We ran DFT-HSE06 on MgAgAs-type hafnium nickel stannide (+2.4% biaxial strain in the (001) plane) and found that its theoretical minimum direct band gap is 1.321 eV. When Ge2SiC (P-4m2) (-3% biaxial strain in the (001) plane) is calculated with r²SCAN+rVV10, the volume is 15.8 Å3/atom. When rock-salt titanium(IV) carbide (+1.6% biaxial strain in the (110) plane) is calculated with RPBE, the electronic density of states near the Fermi level (within about 0.2 eV) is 0.153 states/eV per atom, the mean Fermi velocity ⟨v_F⟩ is 5.592 10⁵ m/s, the direction-averaged Drude plasma frequency is 3.602 eV, the product of resistivity and electron mean free path, averaged over directions is 23.32 10⁻¹⁶ Ω m², the E_strained − E_unstrained is 8.348 meV atom⁻¹ and the mean in-plane stress σ_∥ (positive = tensile) is 7.881 GPa. When zinc-blende BP (F-43m) is calculated with PET-MAD-S 1.6 (machine-learned potential), the mean κ_lat (T = 300 K) is 477.2 W m⁻¹ K⁻¹ and the orientation-averaged phonon thermal conductivity at 300 K for isotopically pure material is 527.9 W m⁻¹ K⁻¹. Experiment gives it a thermal conductivity of 350 W/(m K) (300 K).